Simulation summary

With HISS, we obtain for Rh8Ni in I4/mmm a calculated band gap Eg of 0.00 eV.

With HSE06 hybrid DFT, we obtain for a (110)-oriented surface of scandium niobate (ScNbO₄) in C2/c, No. 15 (9.0 Å slab) a calculated band gap Eg of 4.70 eV. Experimentally, bulk ScNbO4 (monoclinic wolframite-type, P2/c) has a band gap of 4.8 eV (powder, UV-vis diffuse reflectance).

With HSE06 hybrid DFT, we obtain for the (11-20) surface of ZrTiNi2Ge2 in R3m (6.0 Å film) a calculated band gap Eg of 0.00 eV.

With HSE06 hybrid DFT, we obtain for a Ti₃In₃Al₂(101̄0) slab in P6̄2m, No. 189 (19.2 Å slab) a calculated band gap Eg of 0.00 eV.

Calculations on a thin film exposing the (101̄0) face of Zr₃Ir₂PdAl₃ (~12 Å thick, indexed on the ordered crystal's axes, outermost Zr replaced by Ti) with DFT (PBEsol) yield a calculated band gap Eg of 0.00 eV.

Calculations on a (100)-oriented surface of iridium oxide (IrO₂) in P4₂/mnm, No. 136 (11.2 Å slab) with DFT (PBEsol) yield a calculated band gap Eg of 0.00 eV. When bulk IrO2 (rutile, P42/mnm) is measured, the band gap is 0 eV (metallic, no gap).

Calculations on Fr₂Te₃ in Cmc2₁, No. 36 with HSE06 hybrid DFT yield a calculated band gap Eg of 1.26 eV.

With HSE06 hybrid DFT, we obtain for a CaIrGa₃(100) slab in I4mm, No. 107 (6.3 Å slab) a calculated band gap Eg of 0.00 eV.